Simulation summary

Formula & Symmetry & System & Method & Remark & Calculated band gap [eV] & observed \\
\hline
Pb2CdI6 & P-31m & - & GW (G0W0 from r2SCAN) & - & 3.78 & - \\
Na3Sr2CaAsSb2 & #38 & - & HSE06 & - & 1.70 & - \\
CaCu2SiS4 & #121 & - & r2SCANh & - & 2.89 & - \\
Ba3SrTa2O9 & P-3m1 & -1% biaxial strain in the (0001) plane & MS2 & - & 3.72 & - \\
BeNbOsGa & #216 & - & MN15-L & - & 0.32 & - \\
In5P2As3 & #44 & - & HSE06 & - & 0.76 & In5P2As3 (alloy, F-43m): band gap = 0.79 eV (film, 77 K, photoluminescence) \\
AlGa2PAs2 & #119 & +3% uniaxial strain parallel to [100] & HSE06 & - & 1.84 & - \\
K2NaNbO8 & #121 & - & HSE06 & - & 4.62 & - \\
KF & Fm-3m & +0.8% biaxial strain in the (111) plane & SCAN & - & 6.84 & unstrained KF (rock-salt, Fm-3m): band gap = 11.0 eV (approximate) \\
HfZr2SiO8 & #121 & - & r2SCAN+D3(BJ)-ATM & - & 4.59 & - \\
AgGaPH & P3m1 & - & rMS-RPBEl & - & 0.44 & - \\
TiPt2S3Se3 & #156 & - & optB88-vdW & - & 0.15 & - \\
RaAuSeF & #129 & - & B1WC & - & 1.11 & - \\
InGa3AlAs2Sb3 & #8 & at a pressure of 3 GPa & CAM-B3LYP & doubtful: the k-points may have missed a band edge, or a crossing of bands & 3.77 & - \\
K2PtSe2 & #36 & - & HSE06 & - & 2.14 & - \\
LaCuN & #129 & - & HISS & - & 0.00 & - \\
CoAuBi3 & P21/m & - & HSE06 & - & 0.00 & - \\
TlScF6 & #148 & at a pressure of 20 GPa & HISS & - & 7.47 & - \\
SiF4 & #217 & - & TASK & - & 11.57 & - \\
Mg2LaZn4 & I4/mmm & - & HSE06 & - & 0.00 & - \\
MgCd2S3 & #119 & +1% uniaxial strain parallel to [001] & HSE06 & - & 2.75 & - \\
BaSrAs2 & P-6m2 & - & HSE06 & - & 0.71 & - \\
Al3NP2 & #44 & - & LDA & - & 0.19 & - \\
LuSbO4 & #14 & - & B1WC & - & 3.59 & - \\